Simulation summary

Formula & Space group & Theory & Volume [Å³ per atom] & measured \\
\hline
epsilon-iron(III) oxyhydroxide & - & r2SCAN+rVV10 & 8.1 & volume = 8.19 Å³/atom (diffraction) \\
Ti$_{2}$VH$_{7}$ & Cmcm, No. 63 & DFT-r2SCAN & 6.3 & - \\
RaBa2Cl6 & P-62m & r2SCAN0 & 30.2 & - \\
Sn$_{5}$GeAs$_{4}$ & P3m1, No. 156 & DFT-r2SCAN & 29.9 & - \\
Hf$_{2}$Ni$_{2}$P & Cmcm, No. 63 & DFT-r2SCAN & 15.2 & - \\
Ga(OCN)$_{3}$ & Cm, No. 8 & r2SCAN+rVV10 & 14.0 & - \\
LiNiF$_{3}$ & P1, No. 1 & r2SCAN+rVV10 & 9.9 & - \\
K2ThP2 & P-3m1 & r2SCAN+rVV10 & 29.4 & - \\
BeB$_{2}$C$_{2}$ & I-42d, No. 122 & DFT-PBE & 6.3 & - \\
Li$_{2}$V$_{2}$O$_{5}$ & C2/m, No. 12 & DFT-r2SCAN & 9.4 & - \\
UFeNi & Imma & DFT-r2SCAN & 14.6 & - \\
Li$_{2}$IBr & R-3m, No. 166 & r2SCAN+rVV10 & 23.4 & - \\
RbCdIn$_{2}$P$_{3}$ & P3m1, No. 156 & DFT-r2SCAN & 27.1 & - \\
yttrium(III) fluoride (YF$_{3}$) & I-4, No. 82 & DFT-r2SCAN & 12.2 & YF3 (Pnma): volume = 11.95 Å³/atom (diffraction) \\
Na$_{2}$CoGeO$_{4}$ & Pc, No. 7 & r2SCAN+U & 13.3 & volume = 13.38 Å³/atom (diffraction) \\
NaCaAlF$_{6}$ & P-6c2, No. 188 & DFT-r2SCAN & 12.8 & NaCaAlF6 (P321): volume = 12.95 Å³/atom (diffraction) \\